Calculated properties

1. LiMoOsIn (space group F-43m): r²SCAN+SOC volume 15 Å³ per atom
2. γ′-trinickel aluminide: HISS volume 11 Å³ per atom
3. Sr2K2NiO2Se2 (space group I4/mmm, tetragonal): r²SCAN+rVV10 magnetic moment 0.2 μB per atom
4. MgBeSi2As4 (space group I-4, tetragonal): DFT-PBEsol (remark: doubtful) static dielectric constant 13
5. L12 ScIr3: DFT-HSE06 volume 15 Å³ per atom
6. InAlP2 (space group P3m1), -0.75% uniaxial strain along [0001]: WC calculated smallest direct gap 1.524 eV; vs experimental value: In0.5Al0.5P (zincblende random alloy, F-43m): smallest direct gap = 2.6 eV (film, low-temperature optical absorption)
7. ZrCdNAs (space group R-3m): DFT-PBEsol calculated band gap 0.0 eV
8. Rh3Sn (space group I4/mmm), -1% biaxial strain in the (100) plane: DFT-PBEsol calculated band gap 0.0 eV
9. TaNbCu2Si4 (space group P4mm, tetragonal): DFT-r2SCAN phonon-limited resistivity at 300 K 30 μΩ cm
10. L12 TiIr3: HISS+SOC lowest optical phonon at the zone centre (negative if imaginary) 137.9 cm⁻¹
11. ordered V5In0.5Ga0.5 (space group C2/m, monoclinic), -1% biaxial strain in the (100) plane: PET-OMAD-S (machine-learned potential) (remark: without LO-TO splitting) highest zone-center phonon 321 cm⁻¹
12. vanadium pentafluoride (space group P4/n, tetragonal), at 3 GPa: HSE06+D3 calculated band gap 5.3 eV